Computed values

LDA run on antimony telluride (space group R-3m), two-dimensional (2D) nanosheet, 2L finished: calculated energy gap = 0.36 eV [measured: bulk Sb2Te3 (R-3m): band gap 0.28 eV]
PBE run on Mn₃Sn (space group P6₃/mmc) finished: lattice parameter along the a axis = 5.449 angstrom, lattice parameter c = 4.315 angstrom, mass per unit volume = 8.487 g/cc, average nearest-neighbor distance = 2.532 angstrom, shortest interatomic distance = 2.466 angstrom [measured: a = 5.665, c = 4.533 Å (Ni3Sn (D0_19) type, Mn-saturated at 490-640 C, X-ray diffraction)]
PBEsol run on Hf₂CoAuSn₂ (space group R3m) (remark: without LO-TO splitting) finished: highest optical phonon frequency at Γ = 254 cm⁻¹
PBE run on LaY₃N₄ (space group Pm-3m) finished: atomic volume = 15.8 A^3/atom
PBEsol run on (110)-oriented GdYN₂ surface (space group P4/mmm), 4.9-Å-thick slab finished: E_vac − EF = 2.54 eV
LDA run on orthorhombic iron disulfide, Cl-for-S substitution, substituted fraction x = 1/16 finished: lattice parameter along the a axis = 4.391 angstrom, lattice parameter b = 5.328 angstrom, lattice parameter c = 3.331 angstrom, mean distance between the dopant and its 4 nearest neighbours = 2.315 angstrom, relative change in volume per atom = 1.483 %
PBE+rVV10L run on ordered ZnS₀.₅Se₀.₅ (space group Cm), neutral S vacancy (site 1 of 3), 36-atom supercell, referenced to the pure elements (remark: doubtful: it includes the strain energy of another functional's geometry) finished: defect formation energy = 3.34 eV
optB86b-vdW run on lutetium nickel borocarbide (space group I4/mmm) (remark: doubtful: the average over energy may be far from the value at the Fermi level itself, and can even change the other way) finished: DOS within ~0.4 eV of EF = 0.406 states/eV per atom
rev-vdW-DF2 run on CrAsBr (space group P3m1) finished: net spin moment = 0.68 μB/atom
PBEsol run on half-Heusler MnPtSb finished: DOS within ~0.4 eV of EF = 0.292 states/eV per atom, spin polarization around the Fermi energy = 74.71 %, max. atomic spin moment ms = 3.796 Bohr magnetons [measured: ordered moment 4.02 μB (for Mn, XMCD sum rules)]
PBEsol run on ordered AlP₀.₅Sb₀.₅ (space group P-4m2) finished: CBM effective mass = 0.23 m0
PET-MAD-S 1.6 (machine-learned potential) run on (010)-oriented Al₂B₃P₅ surface (space group Cm), 5.1-Å-thick slab finished: γ_surf = 1.18 J m⁻²
PBE run on ordered Hf₀.₅Ti₀.₅NiSn (space group Pmn2₁) (remark: without LO-TO splitting) finished: highest optical phonon frequency at Γ = 257 cm⁻¹
PBEsol run on Sc3InAlN5 (space group I4mm), (110) surface, 4.5 Å film finished: γ_surf = 1.12 J m⁻²
HSE06@PBE run on barium tungstate (space group I4₁/amd) finished: calculated Eg^dir = 6.281 eV
PBE run on (110)-oriented rock-salt aluminum nitride surface, 5.7-Å-thick slab finished: γ_surf = 3.17 J m⁻²
HSE06@PBE run on ordered Ga₀.₈₇₅Al₀.₁₂₅As (space group Pm) finished: calculated widest gap in the density of states around EF = 1.323 eV, calculated ε(lowest unoccupied) − ε(highest occupied) = 1.323 eV
PBE+D3(BJ) run on BiSb₃Se₄Te₂ (space group Pm) (remark: doubtful: the gap is so narrow that the bands may be inverted) finished: CBM effective mass = 0.12 m0
PBEsol run on BaNi₂As₂ (space group C2/m) finished: heat of formation = -0.68 eV atom⁻¹
PBE run on (100)-oriented ordered Hf₀.₅Zr₀.₅Au₂ surface (space group C2/m), 13.1-Å-thick slab finished: E_vac − EF = 4.66 eV
r2SCAN run on (11-20)-oriented InYAl₂N₄ surface (space group P3m1), 8.5-Å-thick slab (remark: doubtful: it includes the strain energy of another functional's geometry) finished: γ_surf = 1.06 J m⁻²
PW91 run on La8Te (space group P-62m), neutral La vacancy (13-fold site), 27-atom cell finished: DOS within ~0.4 eV of EF = 1.435 states/eV per atom
PET-OMAD-S (machine-learned potential) run on (11-20)-oriented CsLiS surface (space group P6₃/mmc), 4.3-Å-thick slab finished: γ_surf = 0.30 J m⁻²
PBEsol run on ordered Mg₀.₆Zn₀.₄O (space group C2/m), Au-for-Zn substitution, substituted fraction x = 1/6 finished: total spin moment ms of the cell = 1 Bohr magnetons, max. atomic spin moment ms = 0.459 Bohr magnetons